Simulation summary

When CaTiO3 (space group P4mm) is calculated with DFT-r2SCAN, the lattice constant a is 3.818 Å, the lattice constant c is 4.029 Å, the density is 3.844 g/cm³, the mean distance to the nearest neighbour is 1.976 Å and the shortest distance from Ti to another atom is 1.793 Å. When CaTiO3 (orthorhombic phase II, Pnma) is measured, the density is 4.1 g/cm³ (298 K). When V$_3$Pb$_4$O$_{13}$Se (space group R3m) is calculated with PBE+U, the lattice constant a is 7.262 Å and the lattice constant c is 17.87 Å. When Al2Ni3Tm (space group P6/mmm, hexagonal) is calculated with DFT-PBE, the lattice constant a is 8.855 Å and the lattice constant c is 3.910 Å. We ran DFT-PBEsol on SrCd2As2 (space group P-3m1) (+2% uniaxial strain along [1-100]) and found that its lattice constant a is 4.503 Å, its lattice constant c is 7.303 Å, its density is 6.063 g/cm³, its mean distance to the nearest neighbour is 2.803 Å, its shortest distance from Cd to its first shell of neighbours is 2.717 Å and its longest distance from Cd to its first shell of neighbours is 2.807 Å. In experiments on unstrained SrCd2As2 (P-3m1), a = 4.46, c = 7.42 Å. We ran DFT-PBEsol on MnFe$_2$Ni$_9$ (space group Cmmm) and found that its lattice constant a is 4.948 Å, its lattice constant b is 14.84 Å, its lattice constant c is 3.495 Å, its density is 8.995 g/cm³, its mean distance to the nearest neighbour is 2.456 Å and its shortest distance from Mn to its first shell of neighbours is 2.474 Å. When Hf$_4$Sn$_2$SiGeO$_{16}$ (space group P$\bar{4}$m2) is calculated with DFT-r2SCAN, the lattice constant a is 6.689 Å, the lattice constant c is 6.460 Å, the density is 7.516 g/cm³ and the mean distance to the nearest neighbour is 1.857 Å. We ran DFT-PBEsol on Y$_2$O$_2$Te (yttrium oxytelluride) (space group I4/mmm) and found that its lattice constant a is 3.889 Å, its lattice constant c is 12.30 Å, its density is 6.022 g/cm³, its mean distance to the nearest neighbour is 2.459 Å, its shortest distance from O to its first shell of neighbours is 2.223 Å and its longest distance from O to its first shell of neighbours is 2.223 Å. We ran DFT-r2SCAN on Ge$_2$Si (space group P3m1) and found that its lattice constant a is 3.951 Å, its lattice constant c is 9.676 Å, its density is 4.402 g/cm³ and its mean distance to the nearest neighbour is 2.408 Å.